First-principles data

Calculations on ordered In0.75Ga0.25P in Pm with DFT-LDA yield a volume of 24 Å3/atom.
When HfO2 (P21/c) is measured, the band gap is 5.7 eV (monoclinic). With DFT (PBE), we obtain for baddeleyite-type HfO2 a computed bandgap energy of 4.2 eV.
Calculations on Fe2Co2Ni in R3m with MEAM (force field) yield a bulk modulus of 192 GPa.
Experiment gives unstrained LaCuSTe (P21/c) a volume of 23.46 Å³/atom (153 K, diffraction). Calculations on LaCuSTe in P21/c (biaxially strained by -0.75% in the (010) plane) with DFT (PBEsol) yield a volume of 22 Å3/atom.